Computed values

Crystal; Space group; System; Method; Remark; Result; experiment
CuV3O8; C2/m; -0.5% biaxial strain in the (010) plane; HSE06; doubtful; "theoretical lowest direct bandgap 2.669 eV; maximum atom-resolved spin moment 0.967 Bohr magnetons"; -
KZnCoH6; P312; -; TASK; -; theoretical lowest direct bandgap 2.585 eV; -
CaNiBr6; R-3; -; PBEsol; -; theoretical lowest direct bandgap 0.450 eV; -
C6Al2Cl10N2S4; P-1; external pressure of 1 GPa; HSE06+D3; -; "theoretical lowest direct bandgap 1.508 eV; hole effective mass (harmonic mean over directions) 3.307 m_e"; -
NaCNS; Pbcm; -; LDA; -; theoretical lowest direct bandgap 3.754 eV; -
AlB5N6; P3m1; -3.6% biaxial strain parallel to (10-10); TPSS; -; theoretical lowest direct bandgap 4.926 eV; -
BaAs2Nb2O9; I4/mmm; -; DD-RSH-CAM; -; "theoretical lowest direct bandgap 2.858 eV; median optical excitation energy 7.752 eV"; -
C4H10N2S4; P21/c; -; PBE0; -; theoretical lowest direct bandgap 2.447 eV; -
scandium orthoniobate; Cmmm; -; GW (G0W0@r2SCAN); -; theoretical lowest direct bandgap 3.712 eV; ScNbO4 (monoclinic wolframite-type, P2/c): band gap = 4.8 eV (powder, UV-vis diffuse reflectance)
Ba4SSe3; R-3m; -; revPBE0; -; theoretical lowest direct bandgap 3.888 eV; -
Ba2CdAs2; Ibam; -; DD-RSH-CAM; -; theoretical lowest direct bandgap 1.468 eV; -
Rb3SiTe3; C2/m; in the K3SiTe3 lattice; HSE06; -; theoretical lowest direct bandgap 2.950 eV; -
Se3Te2; Cc; +3.6% biaxial strain in the (001) plane; PBEsol+D3; -; theoretical lowest direct bandgap 0.945 eV; Te0.4Se0.6 (alloy, P3121): band gap = 1.25 eV (film, transmittance and reflectance)
urea phase IV (CH4N2O); -; external pressure of 1 GPa; RS-DDH; -; theoretical lowest direct bandgap 9.044 eV; -
Ag2PdO2; Immm; -1% biaxial strain parallel to (010); HSE06; -; theoretical lowest direct bandgap 2.204 eV; -
CsK2InBr4; I4/mmm; -; GLLB-SC; -; theoretical lowest direct bandgap 4.491 eV; -
K2TlPO4; Imm2; -; QSGW; -; "theoretical lowest direct bandgap 7.087 eV; median optical excitation energy 13.33 eV"; -
SrCaF4; Cmcm; -; WC; -; theoretical lowest direct bandgap 5.572 eV; -
MgAl2GeO6; P-3m1; in the MgAl2SnO6 lattice; B3PW91; -; theoretical lowest direct bandgap 0.779 eV; -
Rb3NbO4; I-42m; +1.5% biaxial strain in the (100) plane; GW (G0W0@PBEsol); -; theoretical lowest direct bandgap 5.046 eV; -
C48H20Cl4; P-1; external pressure of 2 GPa; v2-sregTM; -; theoretical lowest direct bandgap 2.110 eV; -
KBrI6; C2/m; -; r2SCAN; -; theoretical lowest direct bandgap 1.394 eV; -
Sc3Y2Ga2N7; R3m; -1.2% biaxial strain parallel to (0001); HSE06; -; theoretical lowest direct bandgap 1.993 eV; -
lead zirconium oxide; Amm2; -; QSGW; -; theoretical lowest direct bandgap 4.692 eV; -
CsNaPo; P4/nmm; -; mBEEF; -; theoretical lowest direct bandgap 2.060 eV; -
C28H26Pb2; P-1; -; PBEsol+D3(BJ); -; theoretical lowest direct bandgap 0.914 eV; -
Sn2As2Se5; P-3m1; +4.5% shear strain between [1-100] and [0001]; mTASK; -; theoretical lowest direct bandgap 0.531 eV; -
K2LiAg3V2O8; P-4; -2% biaxial strain in the (001) plane; evGW0@PBEsol; -; theoretical lowest direct bandgap 3.483 eV; -
C26H10F4S4; P21/c; external pressure of 2 GPa; HSE06+D3(BJ); doubtful: the cell isn't fully relaxed; "theoretical lowest direct bandgap 2.754 eV; hole effective mass (harmonic mean over directions) 3.982 m_e"; -
Fr3HCl2; P-3m1; -; HSE06; -; "theoretical lowest direct bandgap 3.970 eV; modulus of rigidity (Hill average) 5.65 GPa; Young's modulus (Voigt–Reuss–Hill average) 14.39 GPa; c11 16.86 GPa; c12 6.43 GPa; c13 8.05 GPa"; -
ScGa2AlN4; Pm; +4.5% shear strain between [100] and [010]; r2SCAN; -; theoretical lowest direct bandgap 3.108 eV; -
InGaAl8As4P6; Pm; ε_biax = +1.5% in the (001) plane, all other strains zero; HSE06; -; "theoretical lowest direct bandgap 2.170 eV; energy relative to the unstrained structure 5.795 meV per atom; average in-plane stress (σ_xx + σ_yy)/2 (tensile > 0) 2.966 GPa"; -